wurtzite boron monophosphide by PW91 (remark: without LO-TO splitting) -> highest zone-center phonon 796 cm-1 [lab value: BP (zinc blende, F-43m): highest zone-centre phonon = 794 cm⁻¹ (300 K, Raman scattering)]
TiVCu3Cd3 (P4mm) by DFT-PBEsol -> formation energy 0.16 eV/atom
ordered In₀.₅Ga₀.₅P₀.₅As₀.₅ (R3m), biaxially strained by +1.5% in the (0001) plane, cell otherwise fixed by DFT-PBE -> mean distance to the nearest neighbour 2.481 Å, shortest distance from P to its first shell of neighbours 2.394 Å, longest distance from P to its first shell of neighbours 2.582 Å
K5CuSe3 (P-62m), +1.5% biaxial strain in the (0001) plane by DFT-PBEsol -> strain normal to the (0001) plane -0.079 %
Zr3Sn3N8 (R3) by HSE06@PBE -> theoretical smallest direct gap 2.210 eV
Cu₂Si (P6₃/mmc), at 6 gigapascals by DFT (LDA) -> theoretical band gap 0.00 eV
TiPt₂NiSi₄ (Pm) by MACE-MPA-0 (machine-learned potential) -> formation energy -0.56 eV/atom
MgZnSn2O6 (R3) by SevenNet-0 (machine-learned potential) -> bulk modulus 143 GPa
cubic pyrochlore calcium pyroniobate, (110)-plane biaxial strain: +1% by DFT-PBEsol -> energy relative to the unstrained cell 2.375 meV/atom, mean in-plane stress, positive in tension 3.083 GPa
orthorhombic OsB2 (Pmmn), at 8 GPa by WC -> density of states within about 0.2 eV of the Fermi level 0.207 states/eV per atom
L12 PtCu₃ by DFT-PBEsol (remark: doubtful) -> mean Fermi velocity 5.784 10⁵ m/s
MnCoPdNi (Pmmm), -2% biaxial strain in the (100) plane by DFT-r2SCAN -> magnetic moment 1.69 μB/atom
ordered ZnSe₀.₅S₀.₅ (P3m1), ordered, space group P3m1, 12% unlike pairs by PBE+D4 (remark: doubtful: it includes the strain energy of another functional's geometry) -> energy relative to the P3m1 order with 25% unlike pairs -0.421 meV/atom
indium monobismuthide (InBi) (P6₃mc) by MACE-MPA-0 (machine-learned potential) -> volume 39.3 Å³/atom [lab value: InBi (P4/nmm): volume = 29.88 Å³/atom (diffraction)]
SnSiO4 (Cmmm), +2.4% biaxial strain in the (010) plane by DFT-PBEsol -> longest distance from O to its first shell of neighbours 2.269 Å, strain normal to the (010) plane -0.523 %
gallium(III) nitride (GaN) (P6₃/mmc), at 1.5 gigapascals by LDA (VWN) -> theoretical smallest direct gap 1.584 eV [lab value: GaN (P63mc) at ambient pressure: band gap = 3.34 eV]
TiVO₄ (Pc) by PET-OMat-S (machine-learned potential) -> lowest optical phonon at the zone centre (negative if imaginary) 43.18 cm⁻¹
silver niobium oxide (AgNbO₃) (R3̄) by DFT-PBEsol -> density 6.267 g/cm³, mean distance to the nearest neighbour 1.997 Å, lattice constant a 5.329 Å, lattice constant c 16.08 Å, mean distance from the Ag site to its 6 nearest neighbours 2.460 Å [lab value: AgNbO3 (perovskite type): density = 6.782 g/cm³ (X-ray cell volume)]
Nb3GeS4O (P-6m2) by DFT-PBE -> density of states within about 0.2 eV of the Fermi level 0.446 states/eV per atom
ordered PbZr₀.₅Ti₀.₅O₃ (P4/mmm) by LDA+U -> hole mass (harmonic mean over directions) 0.433 m_e
CdZn2Ga2O6 (R3m) by DFT-r2SCAN -> hole mass (harmonic mean over directions) 1.169 m_e
NiCu₅ (P4/mmm), ε_[100] = -0.5%, uniaxial by MEAM (force field) -> energy relative to the unstrained cell 0.150 meV/atom, uniaxial stress, positive in tension -0.832 GPa
ordered GaTe₀.₅Se₀.₅, 2D form by DFT-PBEsol -> lowest optical phonon at the zone centre (negative if imaginary) 47.96 cm⁻¹
WMo2CrN4 (P3m1), -0.5% biaxial strain in the (0001) plane by LDA (VWN) (remark: doubtful) -> density of states within about 0.2 eV of the Fermi level 0.493 states/eV per atom
manganese thiophosphate (MnPS₃) (C2/m) by HSE03 -> theoretical band gap 2.45 eV [lab value: band gap = 2.94 eV (layered MPS3 structure, 5 K, optical)]
ordered WS₁.₅Se₀.₅ (P6̄m2), ordered, space group P6̄m2, 15% unlike pairs by SevenNet-l3i5 (machine-learned potential) (remark: doubtful: it includes the strain energy of another functional's geometry) -> energy relative to the P-3m1 order with 20% unlike pairs -3.307 meV/atom
In₂GaAs₃ (Imm2) by SevenNet-0 (machine-learned potential) -> lowest optical phonon at the zone centre (negative if imaginary) 58.53 cm⁻¹
2H delafossite copper indium oxide, (0001)-plane biaxial strain: -3.6% by DFT-PBEsol (remark: doubtful) -> shortest distance from O to its first shell of neighbours 1.843 Å, longest distance from O to its first shell of neighbours 1.843 Å
InScAl₂O₆ (P2₁/c), (001)-plane biaxial strain: +0.5% by DFT-PBE -> theoretical smallest direct gap 1.875 eV
Pb₂SnZr₃O₉ (P3̄m1) by r²SCAN+rVV10 -> hole mass (harmonic mean over directions) 0.514 m_e
Ta₅NbN₆ (Cm), ε_[100] = +2%, uniaxial by DFT-PBEsol -> volume 11.3 Å³/atom
Si₃GeN₄SeO (P1), (100)-plane biaxial strain: +0.75% by PBE0@PBE (remark: doubtful: the k-points may have missed a band edge, or a crossing of bands) -> theoretical band gap 5.70 eV